Simulation summary

tetragonal W₂P in I4₁/amd was studied in revPBE, where its electronic density of states near the Fermi level (within about 0.2 eV) equals 1.263 states/eV per atom.

Within PBE+D3(BJ), orthorhombic CrO₃ in Ama2 (biaxial ε∥ = +1.6%, (010) plane) is found to have an energy difference ΔE with respect to the unstrained lattice of 1.023 meV atom⁻¹ and an average of the two in-plane principal stresses (tension taken as positive) of 0.884 GPa.

cubic Sn₄Se₃S in Pm3̄m was studied in r²SCAN (remark: without LO-TO splitting), where its highest-frequency Γ mode without LO–TO splitting equals 92 cm⁻¹.

Within GGA-PBE, trigonal AgAuSn₂ in P3̄m1 (with the lattice vectors of AgCuSn₂) is found to have a resistivity–mean free path product in the basal plane of 9.361 10⁻¹⁶ Ω m² and a c-axis resistivity–mean free path product of 12.46 10⁻¹⁶ Ω m².

tetragonal BaCaTi₂O₆ in P4mm was studied in HSE, where its computed direct gap Eg,dir equals 3.745 eV.

WRu2Al in Fm-3m was studied in GGA-PBEsol, where its volume per atom equals 14 Å³/atom.

Within GGA-PBEsol, rock salt ScN is found to have a bulk elastic modulus of 214 GPa. Experimentally, it has a bulk modulus of 221 GPa (powder, synchrotron XRD in a diamond anvil cell to 53.9 GPa).

Within PBE0@PBE, tetragonal Hg₂BrI in I4mm is found to have a computed energy gap of 2.8 eV.